Ti2NbVGe8 (space group C222) | GGA-PBEsol | N(E) within ~0.4 eV of EF: 0.422 states/eV per atom | largest normal-mode wavenumber at the simulation cell's Brillouin-zone center: 307.4 cm⁻¹ | ΔH_mix relative to TiVGe4 (F222) and TiNbGe4 (F222): 0.515 meV atom⁻¹
HfSnC2 (space group P-4m2) | GGA-PBE | largest normal-mode wavenumber at the simulation cell's Brillouin-zone center: 703.5 cm⁻¹ | ΔH_mix relative to HfC (F-43m) and SnC (F-43m): 82.53 meV atom⁻¹
WGeSi (space group I4mm, No. 107) | GGA-PBE (remark: doubtful: it includes the strain energy of another functional's geometry) | heat of formation: -0.1 eV atom⁻¹
AlTi (space group Pmmm, No. 47) | GGA-PBE (remark: doubtful: it includes the strain energy of another functional's geometry) | heat of formation: -0.2 eV atom⁻¹ [expt.: AlTi (L10 (γ), P4/mmm): formation enthalpy = -75.3 kJ/mol (298 K)]
Al2SrSi2 (space group P-3m1, No. 164) | GGA-PBE | heat of formation: -0.3 eV atom⁻¹
reidite (ZrSiO4) (space group I41/a), (001) surface, 5.3 Å film | DFT-LDA | electron affinity: 3.7 eV
PbBaS2O8 (space group Pmc21, No. 26) | GGA-PBE | a-axis length: 5.564 angstrom | b lattice parameter: 7.203 angstrom | lattice constant c: 8.792 angstrom | density: 5.057 g cm⁻³ | ⟨dNN⟩: 1.685 angstrom | mean bond length at the Ba site for 10-fold coordination: 2.887 angstrom
ordered Sn0.75Ge0.25O2 (space group Cmmm, No. 65), neutral V_Sn (site 1 of 2), supercell size: 48 atoms | r²SCAN | total spin moment per cell: 4 μB | largest on-site spin moment: 0.508 μB
GeSi9C2 (space group P3m1) | PET-OMAD-S (machine-learned potential) | Hill shear modulus: 53.80 GPa | isotropic Young's modulus in the Voigt–Reuss–Hill (VRH) scheme: 136.6 GPa | elastic constant C11: 162.7 GPa | elastic constant C12: 45.21 GPa | elastic constant C13: 62.43 GPa | elastic constant C33: 244.0 GPa
ordered Hf0.25Zr0.25Ti0.5O2 (space group Pmm2, No. 25), N_O (site 4 of 8), 1 of 16 replaced | GGA-PBE | ΔE_sub: 5.6 eV
ordered Cd0.25Zn0.75O (space group P3m1, No. 156), Al_Zn (site 1 of 6), Al doping level: 4.17% | r²SCAN | calculated largest eigenvalue gap in the neighborhood of the Fermi level: 0.234 eV | calculated ε(lowest unoccupied) − ε(highest occupied): 0.000 eV [expt.: Cd0.25Zn0.75O (alloy, P63mc): band gap = 2.46 eV (film, near-band-edge luminescence)]
PbPd2Lu2(100) surface (space group P4/mbm, No. 127), 11.5 Å thin film | DFT-LDA (remark: doubtful: it includes the strain energy of another functional's geometry) | surface energy σ: 1.4 J m⁻²
Tl2HgC2 (space group P-3m1, No. 164), Au_Hg, Au doping level: 25% | rev-vdW-DF2 | a-axis length: 3.546 angstrom | lattice constant c: 8.542 angstrom | average distance from the dopant site to its 6 nearest neighbors: 2.198 angstrom | ΔV/V (per-atom volumes): -0.775 %
SnTiSe4 (space group P-3m1, No. 164), neutral Ti_Sn, supercell size: 24 atoms | PBE+D3(BJ) | N(E) within ~0.4 eV of EF: 0.365 states/eV per atom
NiCo3Fe8Mn4 (space group I4mm, No. 107) | r²SCAN | magnetic moment per atom: 2.6 Bohr magnetons per atom
MnGaGe (space group P4/nmm), (100) surface, 7.9 Å film | GGA-PBE | work function: 4.5 eV
InN(110) surface (space group F-43m, No. 216), 7.1 Å thin film | r2SCAN+D3(BJ) | electron affinity: 4.7 eV [expt.: InN (P63mc): electron affinity = 5.8 eV (approximate)]
ordered BiSbSe0.5S0.5Te2, Pb_Sb (site 2 of 2) in a sheet, 1 of 4 replaced | GGA-PBE (remark: doubtful) | ΔE_sub: 0.1 eV
ScAlN2 (space group P4/mmm), (110) surface, 4.3 Å film | GGA-PBE | ionization energy: 3.6 eV
SrHfBiSb5 (space group P4/mmm) | DFT-LDA (remark: doubtful: the cell and its end members may not have kept one structure) | ΔH_mix relative to SrHfBi6 (P4/mmm) and SrHfSb6 (P4/mmm): -1.665 meV atom⁻¹
ordered VTa0.5Nb0.5O4 (space group Imm2, No. 44) | PET-OMat-S (machine-learned potential) | bulk modulus: 201 GPa
ordered Sn0.25Ge0.5Si0.25O2 (space group Cmm2, No. 35), neutral V_Ge (site 1 of 2), supercell size: 24 atoms | DFT-LDA (remark: doubtful: the moment doesn't fit the electron count, so bands are partly filled on this k-mesh) | calculated largest eigenvalue gap in the neighborhood of the Fermi level: 2.013 eV | calculated ε(lowest unoccupied) − ε(highest occupied): 0.000 eV
WNbTa4CN5 (space group Pm, No. 6) | PET-OMat-S (machine-learned potential) | mean atomic volume: 12 Å3/atom
ordered Zr0.5Ti0.5O2(100) surface (space group Pmma, No. 51), 3.9 Å thin film | GGA-PBEsol | electron affinity: 4.3 eV
SnGe2Te3(010) surface (space group Cm, No. 8), 8.5 Å thin film | GGA-PBEsol | ⟨dNN⟩: 2.798 angstrom | slab thickness between the outermost nuclei: 6.605 angstrom | minimum interatomic distance: 2.758 angstrom
LuScO3, (001) film, thickness ≈ 12 Å, indices referred to the ordered cell, Se substituted for the outermost O | revTPSS | calculated smallest direct gap: 0.527 eV
α-GeS | r²SCAN (remark: doubtful: it includes the strain energy of another functional's geometry) | heat of formation: -0.3 eV atom⁻¹ [expt.: formation enthalpy = -69 kJ/mol (298 K)]
ordered Na1.5Li1.5Sb(11-20) surface (space group P3m1, No. 156), 12.7 Å thin film | MACE-MPA-0 (machine-learned potential) | surface energy σ: 0.3 J m⁻²
In3AsSb2(11-20) surface (space group P3m1, No. 156), 6.8 Å thin film | GGA-PBEsol | surface energy σ: 0.5 J m⁻²
loellingite FeAs2(010) surface, 8.8 Å thin film | DFT-LDA (remark: doubtful) | surface energy σ: 1.8 J m⁻²
bcc In(111) surface, 9.9 Å thin film | GGA-PBEsol | work function: 3.9 eV [expt.: In (tetragonal, I4/mmm): work function = 4.12 eV]
ordered In0.6Al0.4P0.6As0.4 (space group R3m, No. 160) | MACE-MPA-0 (machine-learned potential) | heat of formation: -0.3 eV atom⁻¹